Computed values

DFT-PBEsol run on Ta2VN3 (P63/mmc) finished: lowest zone-center optical phonon frequency (negative if imaginary) = 76.16 cm-1, phonon-limited basal-plane resistivity at 300 K = 38.73 μΩ·cm, 300 K lattice-scattering resistivity along c = 48.05 μΩ·cm, electron-phonon coupling strength λ = 0.466, average distance an electron travels between collisions at 300 K = 4.690 nm
DFT (r2SCAN) run on GaPO2Se2 (P1) finished: static k value = 7.1
DFT (r2SCAN) run on RuNi2Al3 (P4/mmm) finished: elastic constant C33 = 342.4 GPa, elastic constant C44 = 121.0 GPa, Hill-averaged Poisson ratio = 0.257, vL (polycrystal) = 7.024 km/s, polycrystalline shear wave velocity = 4.016 km/s, elastic-constant Debye temperature TD = 575.1 K
HISS run on Pb3SnSe2S2 (C2/m) finished: mixing energy relative to Pb3SnS4 and Pb3SnSe4 in the C2/m structure = 8.053 meV/atom
r²SCAN+D3(BJ) run on CdHgZn2Te4 (I-4) finished: direction-averaged hole mass mh (harmonic mean) = 0.174 m0
DFT (r2SCAN) run on Fe2Pt3 (I4/mmm), same cell size and shape as Fe2Ni3 finished: mean nearest-neighbour (NN) spacing = 2.454 Å, average distance from the Pt site to its 12 nearest neighbors = 2.515 Å
hybrid DFT (HSE06) run on open-framework silicon (Si24), +1% equibiaxial strain in (010), other strain components zero finished: calculated minimum vertical band gap = 1.108 eV, E_strained − E_unstrained = 2.654 meV/atom, average in-plane stress (tensile positive) = 1.928 GPa; vs observed: unstrained Si (Cmcm): smallest direct gap 1.51 eV (single crystal, optical absorption)
SevenNet-l3i5 (machine-learned potential) run on B2NP (R3m) (remark: doubtful: it relaxed to a cell whose proportions differ from the given one's by over 8%) finished: elastic constant C44 = 141.5 GPa, Hill-averaged Poisson ratio = 0.271, estimated Vickers hardness (empirical correlation) = 22.34 GPa, vL (polycrystal) = 11.73 km/s, polycrystalline shear wave velocity = 6.579 km/s, elastic-constant Debye temperature TD = 1086 K
DFT-PBEsol run on hafnium titanate (HfTiO4) (I41md), uniaxially strained by +2.4% along [001] finished: cell volume per atom = 11.5 Å^3/atom
rMGGAC run on Fr3TeS (P-6) finished: direction-averaged hole mass mh (harmonic mean) = 1.526 m0
r²SCAN+SOC run on rutile tin dioxide (P42/mnm), -1.2% equibiaxial strain in (100) finished: cell volume per atom = 12.0 Å^3/atom; vs observed: unstrained SnO2 (P42/mnm): volume 11.92 Å³/atom (diffraction)
DFT (r2SCAN) run on Au3NbSe4 (P-43m) finished: density = 7.454 g/cc, mean nearest-neighbour (NN) spacing = 2.539 Å, a-axis length = 6.061 Å, average distance from the Nb site to its 4 nearest neighbors = 2.509 Å
DFT (LDA) run on yttrium disilicide (YSi2) (P6/mmm) (remark: without LO-TO splitting) finished: highest optical phonon frequency at Γ = 429 cm-1
DFT (r2SCAN) run on Ta2WMoAs4 (Amm2), same cell size and shape as Ta2WMoP4 finished: density of states within about 0.2 eV of the Fermi energy = 0.353 states/eV per atom
DFT-PBEsol run on rhombohedral Ba2BiSbO6 finished: calculated minimum vertical band gap = 2.721 eV
DFT-PBEsol run on NaSrSCl (R3m) finished: directionally averaged long-wavelength refractive index = 1.885, signed birefringence (nε − nω) = -0.089
hybrid DFT (HSE06) run on HgMn3STe3 (C2) finished: calculated bandgap energy = 1.25 eV
r²SCAN+rVV10 run on Pt2B (P4/mmm) finished: cell volume per atom = 12.8 Å^3/atom
HSE06+D3 run on sulfur dioxide (SO2) (Pmc21) finished: cell volume per atom = 14.3 Å^3/atom; vs observed: SO2 (Aea2): volume 18.45 Å³/atom (143 K, diffraction)
OFR2 run on IrAg2CuAl4 (P3m1), uniaxially strained by +1.6% along [11-20] finished: density of states within about 0.2 eV of the Fermi energy = 0.238 states/eV per atom
PET-OMAD-S (machine-learned potential) run on copper (Cu) (R-3m) finished: cell volume per atom = 11.3 Å^3/atom; vs observed: Cu (Fm-3m): volume 11.60 Å³/atom (diffraction)
hybrid DFT (HSE06) run on TaWSi2C4 (P3m1) finished: calculated bandgap energy = 0.00 eV
DFT (r2SCAN) run on Ga3AlBP5 (Imm2) finished: cell volume per atom = 18.5 Å^3/atom
SevenNet-l3i5 (machine-learned potential) run on strontium zinc oxide (SrZnO2) (R-3m) finished: formation energy per atom = -2.00 eV/atom